Zr2Re4Os3 in No. 71; LDA; attenuation length at a wavelength of 30.4 nm from time-dependent DFT: 18.5 nm; attenuation length at a wavelength of 58.4 nm from time-dependent DFT: 5.3 nm; TDDFT reflectance at 30.4 nm: 0.89 %; TDDFT reflectance at 58.4 nm: 37.1 %
Be in No. 194; r2SCAN; heat of formation: 0.08 eV per atom
Ba9H4F14 in I4mm; HSE06; computed minimum vertical gap between the valence and conduction bands: 4.98 eV
double perovskite Ca3WO6; HSE06; net magnetization: 0.00 μ_B/atom
Pd3AuH in Pm-3m; r2SCAN; highest Γ-point phonon frequency without LO–TO splitting: 218 cm⁻¹; wavenumber of the softest optical phonon: 17 cm⁻¹; vibrational frequency of H with all other atoms fixed: 103 cm⁻¹
Pt2CuZn in No. 225; r2SCAN; electrical resistivity due to phonon scattering at room temperature in the direction of highest conductivity, calculated with r²SCAN: 2.51 μΩ·cm; resistivity ratio of the least conductive to the most conductive direction at the r2SCAN level: 1; phonon-limited resistivity at 77 K from the Ziman formula (r2SCAN): 0.48 μΩ·cm; temperature coefficient of the phonon-limited resistivity at room temperature in r2SCAN: 0.351 % per K; r2SCAN Drude scattering time τ at room temperature: 55.8 fs; intraband plasma energy at the r2SCAN level: 5.91 eV
K4CdSb2 in No. 166; r²SCAN+rVV10; total (electronic + ionic) dielectric constant: 7.6
rock-salt LuTe in No. 225; r²SCAN+rVV10; mass per unit volume: 9.35 g cm⁻³; formation energy with respect to competing phases: 62 meV per atom; energy of cohesion: 4.81 eV per atom; density of states at the Fermi energy: 0.53 per eV per atom
LaThBe2Si2 in No. 164; r2SCAN; cell volume per atom: 19.8 Å^3/atom
Cu2Au2Sn5 in R3m; r²SCAN+rVV10; net magnetization: 0.00 μ_B/atom
InS in No. 91; HSE06; computed minimum vertical gap between the valence and conduction bands: 1.98 eV [expt.: InS (orthorhombic, Pnnm): smallest direct gap = 2.58 eV (single crystal, 10 K, optical absorption)]
Cs2HfSe3 in No. 63; HSE06; computed minimum vertical gap between the valence and conduction bands: 2.38 eV
LaRhIn5 in P4/mmm; linear response in PBEsol; electron-phonon coupling constant: 0.24
La3BiO4F4 in No. 215; r2SCAN; net magnetization: 0.00 μ_B/atom
CaPdGe in Pnma; r2SCAN; mass per unit volume: 6.12 g cm⁻³; formation energy with respect to competing phases: 24 meV per atom; energy of cohesion: 4.16 eV per atom; density of states at the Fermi energy: 0.48 per eV per atom
PaUCo2 in Pmma; r2SCAN; computed bandgap energy: 0.00 eV
CaNbO3(OH) in No. 4; r2SCAN; total (electronic + ionic) dielectric constant: 22.4
Hg2InNbF6 in No. 166; r²SCAN+rVV10; cell volume per atom: 18.6 Å^3/atom
YP2O6F in No. 63; r2SCAN; mass per unit volume: 3.37 g cm⁻³; formation energy with respect to competing phases: 56 meV per atom; energy of cohesion: 5.79 eV per atom
PON in Ima2; HSE06, on the structure from PBEsol, of the electrons alone, at long wavelengths; refractive index n (HSE06): 1.697; Δn (HSE06): 0.217
LaRh2B2 in No. 139; r2SCAN; heat of formation: -0.72 eV per atom
Ag3IrNb2S6 in R-3m; r²SCAN+rVV10; heat of formation: -0.74 eV per atom
ScTaS4 in No. 3; r²SCAN+rVV10; wavenumber of the softest optical phonon: 90 cm⁻¹; top of the phonon spectrum at Γ with the LO–TO correction applied: 386 cm⁻¹
Y3InN in No. 221; PBEsol; cell volume per atom: 21.6 Å^3/atom